Simulation summary

HSE06 + spin-orbit coupling gives holes in the valence band of SbTe (P3̄m1) a Seebeck coefficient at 900 K (doping 1e+21 per cm³) of 53 μV/K.
HSE06 + spin-orbit coupling predicts that Bi₂Ba₂S₅ (C2/m) has a undoped Seebeck coefficient (best conducting, 600 K) of 70 μV/K.
r2SCAN0 gives Na2Ti6O13 (C2/m) a formation energy of -3.21 eV/atom. In the lab, it shows a formation enthalpy of -6320 kJ/mol (powder, 298.15 K, hydrofluoric acid solution calorimetry).
r2SCAN + spin-orbit coupling predicts that Hf2VZn (P4/mmm) has an orbital moments (spins along a, V) of -0.111 μB.
r2SCAN shifted to the HSE06 gap predicts that BiPb₂SbO₈ (Cmmm) has a direct absorption at 589 nm of 30 per μm.
DFT-r2SCAN predicts that the Mössbauer signal from 197Au nuclei in Au₂MgSrSi (I4̄m2) has a quadrupole splitting (Au) of 3.12 mm/s, a field gradient Vzz (Au) of 28.8 ×10²¹ V/m² and a field gradient's asymmetry (Au) of 0.35.
DFT-r2SCAN gives the 193Ir Mössbauer spectrum of Ti12Nb6Ir (R-3) a quadrupole splitting (Ir) of -0.49 mm/s, a field gradient Vzz (Ir) of -3.20 ×10²¹ V/m² and a field gradient's asymmetry (Ir) of 0.00.
r2SCAN + spin-orbit coupling predicts that MnVYSi₂ (I4̄m2) has an orbital moments (spins along c, Y) of -0.005 μB, an orbital moments (spins along c, Mn) of 0.016 μB, an orbital moments (spins along a, Y) of -0.007 μB and an orbital moments (spins along a, Mn) of 0.014 μB.
r2SCAN+rVV10 predicts that MgGaAlTeSe3 (P1) has a rms displacement at 298 K (Al, a) of 0.115 Å, a rms displacement at 298 K (Al, b) of 0.114 Å, a rms displacement at 298 K (Al, c) of 0.103 Å, a rms displacement at 298 K (Te, a) of 0.108 Å, a rms displacement at 298 K (Te, b) of 0.108 Å and a rms displacement at 298 K (Te, c) of 0.116 Å.
DFT-r2SCAN gives AuNiSi₂ (P3̄m1) a quadrupole coupling size (Au) of 409 MHz and a highest NQR line (Au) of 204 MHz.
r2SCAN with HSE06 band edges gives Mo substituting for vanadium in VGaO₄ (Cmcm) (in the growth that favours it most) (remark: further charges may be stable) a formation energy with Fermi level in mid gap of 0.13 eV.
DFT-r2SCAN gives CaB₂S₄ (Pbcn) (at 300 K) a frequency below which heat is carried in 100 nm grains (50%) of 163 cm-1.
DFT-r2SCAN gives Cu₂Ir₂La₃Ge₄ (Immm) a field gradient Vzz (Ir) of -5.58 ×10²¹ V/m², a field gradient's asymmetry (Ir) of 0.17, a quadrupole coupling size (Ir) of 110 MHz and a highest NQR line (Ir) of 55.3 MHz.
DFT-r2SCAN gives Ga₂Au₂MgBa (P3̄m1) a field gradient Vzz (Au) of 10.7 ×10²¹ V/m², a field gradient's asymmetry (Au) of 0.00, a quadrupole coupling size (Au) of 142 MHz and a highest NQR line (Au) of 71.1 MHz.
r2SCAN with HSE06 band edges gives the Ca self-interstitial in ordered Ba₀.₅Ca₀.₅O (Pnma) (in the growth that favours it most) (remark: further charges may be stable) a formation energy with Fermi level at valence band top (charge +2) of -2.40 eV.
DFT-r2SCAN gives the 193Ir Mössbauer spectrum of Sc2Ir2Ga (Immm) a quadrupole splitting (Ir) of -6.89 mm/s, a field gradient Vzz (Ir) of -40.2 ×10²¹ V/m² and a field gradient's asymmetry (Ir) of 0.84.
r2SCAN with HSE06 band edges gives a Hf antisite on the Sr site in tetragonal HfSrO₃ (remark: The perfect crystal gains by a distortion that a defect or a carrier set off in another calculation, so it is probably unstable at 0 K, and these numbers are for the undistorted form) a transition level below conduction band (+2/+1) of 0.68 eV.
r2SCAN+rVV10 with HSE06 band edges gives CaO₂ (001)/SrO₂ (001) (remark: this method missed its lab check) a conduction offset (film less substrate) of 0.02 eV.
r2SCAN + spin-orbit coupling gives Al₃CoZr₂ (P6₃/mmc) an orbital moments (spins along a, Zr) of -0.013 μB.
DFT-r2SCAN gives YIrP (P63/mmc) a daylight through a 10 nm film of 42 %.
r2SCAN+rVV10 predicts that PtHgBr₅ (C2/c) has a field gradient Vzz (Hg) of 22.0 ×10²¹ V/m², a field gradient's asymmetry (Hg) of 0.54, a quadrupole coupling size (Hg) of 206 MHz and a highest NQR line (Hg) of 108 MHz.
DFT-r2SCAN predicts that BiO₂ (Pmc2₁) has an electron polaron mass of 2.5 m_e.
r2SCAN with HSE06 band edges predicts that a W vacancy in beta-WO₃ (Pbcn) (in the growth that favours it most) (remark: further charges may be stable) has a formation energy with Fermi level in mid gap of 7.58 eV.
HSE06 + spin-orbit coupling gives holes in CaRhIn4 (Pmma) a Seebeck coefficient at 900 K (doping 1e+18 per cm³) of 4 μV/K, a Seebeck coefficient at 900 K (doping 1e+19 per cm³) of 4 μV/K, a Seebeck coefficient at 900 K (doping 1e+20 per cm³) of 4 μV/K and a Seebeck coefficient at 900 K (doping 1e+21 per cm³) of 4 μV/K.